Simulation summary

At the r²SCAN+rVV10 level, Cd₂Ni₃Si (cadmium nickel silicide) (space group R-3m, No. 166) (on the lattice of Mg2Ni3Si) shows a calculated band gap E_g of 0.0 eV.
At the DFT-HSE06 level, ordered SnS₀.₂₅Se₀.₇₅ (space group R-3m, No. 166) (on the lattice of Pb4SSe3) shows a calculated band gap E_g of 0.0 eV. When unstrained SnS0.25Se0.75 (alloy, Pnma) is measured, the band gap is 0.94 eV (300 K).
According to DFT-HSE06, LiLuRuH₆ (lithium lutetium ruthenium hydride) (space group F-43m, No. 216) has a calculated band gap E_g of 4.1 eV.
At the AM05 level, ilmenite-type LiNbO₃ (space group R-3, No. 148) shows a calculated band gap E_g of 4.0 eV. Experimentally, LiNbO3 (phase not stated) has a band gap of 4.19 eV (6 K, indirect, optical absorption).